Computed values

HfTiSi₄ (hafnium titanium silicide) in #22 was studied in optB88-vdW (remark: doubtful: it includes the strain energy of another functional's geometry), where its formation enthalpy equals -0.40 eV per atom.

Within PBEsol, the (112̄0) face of Ca₂SeTe in #160 (4.7 Å film) is found to have an E_surf of 0.39 J m-2.

Within LDA, a thin film exposing the (111) face of Co (about 10 Å thick, with Cu for the outermost Co) is found to have an electron work function of 5.36 eV.

Within PBE+D3, the (100) face of θ-Al₂O₃ in #12 (5.7 Å film) is found to have an electron affinity of 2.73 eV. As measured, Al2O3 (phase not stated) has an electron affinity of 1.35 eV.

The (112̄0) face of SnGeSeTe in #160 (6.3 Å film) was studied in LDA, where its electron affinity equals 4.28 eV.

A sheet of GeSb2Te4 in R3m (2 layers) was studied in r2SCAN+rVV10 (remark: doubtful: so small a gap may close between the k-points), where its theoretical band gap equals 0.05 eV.

Within LDA, a sheet of VSn2S6 in C2/m (1 layer) (remark: doubtful: it includes the strain energy of another functional's geometry) is found to have a formation enthalpy of -0.53 eV per atom.

Within r2SCAN, the (112̄0) face of wurtzite BN (6.4 Å film) is found to have an IP of 6.73 eV.

The (11-20) surface of In3PAs2 in P3m1 (4.3 Å film) was studied in HSEsol, where its theoretical band gap equals 2.21 eV. Experiment gives bulk In3PAs2 (alloy, F-43m) a band gap of 0.7 eV (0 K, transmission edge and photoluminescence).

Within PBE, HfWN₂ (hafnium tungsten nitride) in #187 is found to have a lattice parameter a of 2.966 Å and a unit cell dimension c of 5.753 Å.

Within r2SCAN+rVV10, Fe2PCl in P4mm (remark: doubtful) is found to have a theoretical band gap of 0.00 eV.

Within r2SCAN, Pb₄TeSe₃ in #160 is found to have a cell volume per atom of 31.4 Å^3/atom.

Cd₂Mg₃ZnO₆ (cadmium magnesium zinc oxide) in #8 was studied in RPBE, where its cell volume per atom equals 14.3 Å^3/atom.

Sn₂Ge₂SeS₂Te in #6 was studied in HSE06 (remark: doubtful: it includes the strain energy of another functional's geometry), where its alloy formation enthalpy from the Pm parent compounds Sn₂Ge₂Se₃Te and Sn₂Ge₂S₃Te equals 1.990 meV per atom.

The (10-10) surface of wurtzite ZnSe in P63mc (10.3 Å film) was studied in HSE06@PBE, where its electron affinity equals 3.57 eV. Experimentally, ZnSe (cubic, F-43m) has an electron affinity of 4.09 eV.

Within r2SCAN, a neutral vacancy on the In sublattice in a sheet of GeIn₂Te₄ (28-atom cell) is found to have an out-of-plane distance between the outermost atoms of 10.51 Å, an avg. 1NN radial relaxation around the defect (+ outward, − inward) of -0.125 Å and a maximum host-atom displacement Δr_max of 0.395 Å.

Within PBE, a neutral vacancy on the vanadium sublattice (6-fold site) in Ta₂VN₃ (tantalum vanadium nitride) in #143 (36-atom cell) is found to have an avg. 1NN radial relaxation around the defect (+ outward, − inward) of 0.082 Å and a maximum host-atom displacement Δr_max of 0.096 Å.

Within TPSS, Ba4AlFeNb2O12 in Amm2 (remark: doubtful) is found to have a net spin moment of 0.05 μ_B/atom.

Within BLYP, the (100) face of alpha-cristobalite SiO₂ (7.6 Å film) is found to have an IP of 7.94 eV. As measured, SiO2 (amorphous) has an ionisation energy of 9.4 eV.

CsRbI₂ (cesium rubidium iodide) in #166 was studied in MACE-MPA-0 (machine-learned potential), where its stiffness matrix element C44 equals 6.74 GPa.

Within PET-OMAD-S (machine-learned potential), a substitutional In impurity at the Si site (next to 3 Ge and 1 Si) in GeSi₃ in #160 (under +1.5% of biaxial strain in the (0001) plane ({111} on the underlying cubic axes), 1 in 21) is found to have a ΔE_sub of 0.66 eV.

A substitutional Au impurity at the Mg site (next to 6 Br) in Mg₂Br₃I in #156 (1 in 8) was studied in PBE+D3 (remark: doubtful: the moment doesn't fit the electron count, so bands are partly filled on this k-mesh), where its theoretical largest spacing between adjacent energy levels near the Fermi level equals 2.543 eV and its theoretical ε(lowest unoccupied) − ε(highest occupied) equals 0.000 eV.

Li4C2SO5 in C2 was studied in PBEsol, where its nearest-neighbor distance averaged over O atoms equals 1.290 Å and its nearest-neighbor distance averaged over S atoms equals 1.752 Å.

Within PBEsol, the (100) face of SnMg₂SiN₄ in #82 (9.4 Å film) is found to have an IP of 5.21 eV.